r2SCAN meta-GGA gives Ti2VC3 (titanium vanadium carbide) (No. 139) a G of 206 GPa and a Young's modulus of 497 GPa. r2SCAN+rVV10 gives BiKP2Se6 (No. 4) an average volume per atom of 27.0 Å³ per atom. As measured, BiKP2Se6 (P21) has a volume of 27.13 Å³/atom (diffraction). r2SCAN meta-GGA predicts that the Dy-Rh-Pb compound DyRh4Pb (No. 216) (remark: 4f levels left out) has a calculated energy gap of 0.00 eV. HSE06 hybrid DFT gives Li2CoInO4 (lithium cobalt indium oxide) (No. 12) a calculated energy gap of 4.49 eV. r2SCAN+U+rVV10 predicts that W2Br3Cl3 (No. 189) has a formation energy per atom of -0.84 eV atom⁻¹. r2SCAN meta-GGA predicts that Th3Mn2Co2Si4 (thorium manganese cobalt silicide) (No. 71) has a magnetic moment per atom of 0.00 μB/atom. GGA-PBEsol gives Li2HgS2 (lithium mercury sulfide) (No. 139) a formation energy per atom of -0.86 eV atom⁻¹. GGA-PBE gives KPrZr2F12 (R-3m) an average volume per atom of 23.0 Å³ per atom. r2SCAN meta-GGA predicts that Re2Os5B4 (rhenium osmium boride) (No. 166) has a bulk modulus B of 384 GPa. r2SCAN+rVV10 predicts that cesium cadmium bromide (No. 74) has an average volume per atom of 33.1 Å³ per atom. In the lab, CsCdBr3 (P63mc) shows a volume of 34.87 Å³/atom (293 K, diffraction). GGA-PBE predicts that Zr3N4 (I-43d) has a calculated minimum direct energy gap of 1.70 eV. Experiment gives Zr3N4 (cubic Th3P4 type, I-43d) a band gap of 1.6 eV (direct; spectroscopy combined with theory, soft X-ray spectroscopy). r2SCAN meta-GGA gives KNaPd2H6 (potassium sodium palladium hydride) (No. 225) a formation energy per atom of -0.25 eV atom⁻¹. GGA-PBE predicts that KCaP (potassium calcium phosphide) (No. 129) has an average volume per atom of 31.7 Å³ per atom. HSE06 hybrid DFT predicts that KHg2(SO3)Cl3 (Cmc21) has a calculated minimum direct energy gap of 4.11 eV. GGA-PBE predicts that EuSiF6 (No. 148) has a ρ of 3.59 g/cm3, an energy above the convex hull of competing phases of -44 meV per atom and an E_coh per atom of 5.10 eV atom⁻¹. r2SCAN+rVV10 predicts that lithium difluorophosphate (No. 63) has a formation energy per atom of -2.71 eV atom⁻¹. r2SCAN+rVV10 predicts that α-molybdenum digermanide has a magnetic moment per atom of 0.00 μB/atom. GGA-PBE gives Mn2TeO6 (No. 163) a magnetic moment per atom of 0.67 μB/atom. DD-RSH-CAM with spin-orbit coupling gives KSrBiF6 (P3) a calculated difference between the lowest direct and fundamental band gaps (E_dir − Eg) in DD-RSH-CAM of 0.24 eV. r2SCAN meta-GGA gives TaRe2C2 (Cmcm) a magnetic moment per atom of 0.00 μB/atom. r2SCAN+rVV10 gives Na2TeBr6 (No. 162) an average volume per atom of 30.4 Å³ per atom. r2SCAN meta-GGA gives lithium tetrahydroberyllate (No. 88) a formation energy per atom of -0.34 eV atom⁻¹. r2SCAN meta-GGA gives Li2AuO2 (lithium gold oxide) (No. 12) an average volume per atom of 11.4 Å³ per atom. HSE06 with spin-orbit coupling gives CsAuTe (cesium gold telluride) (No. 51) a calculated energy gap of 1.65 eV. r2SCAN meta-GGA gives the Nb-Pt-In compound NbPtIn (No. 189) a formation energy per atom of -0.37 eV atom⁻¹. r2SCAN+U predicts that VAlSi2O8 (No. 5) has a formation energy per atom of -2.86 eV atom⁻¹. r2SCAN meta-GGA gives MgBe2H6 (magnesium beryllium hydride) (No. 5) a formation energy per atom of -0.13 eV atom⁻¹. r2SCAN meta-GGA predicts that SiAs2O4 (No. 84) has an average volume per atom of 20.5 Å³ per atom. PET-MAD, by classical dynamics predicts that lithium orthoantimonate (No. 13) (element: Li, temperature: 600, vacancies: 2) has a log₁₀ of the lithium self-diffusion coefficient (or its upper limit) from molecular dynamics with a universal machine-learning potential at 600 K with 2% of Li sites vacant of -7.60 cm²/s, a log₁₀ Li-ion conductivity (or upper bound) at 600 K with 2% Li vacancies from MD with a universal interatomic potential of -2.27 S/cm and an Ea for Li diffusion (2% Li-site vacancies, uMLIP-MD) of 0.35 eV. r2SCAN meta-GGA gives cubic antiperovskite Ca3PN a bulk modulus B of 69 GPa. GGA-PBE gives the Dy-Mg compound DyMg5 (No. 11) a G of 15 GPa and a Young's modulus of 41 GPa. r2SCAN meta-GGA predicts that Na3AlP2 (I-42d) has a calculated minimum direct energy gap of 2.17 eV.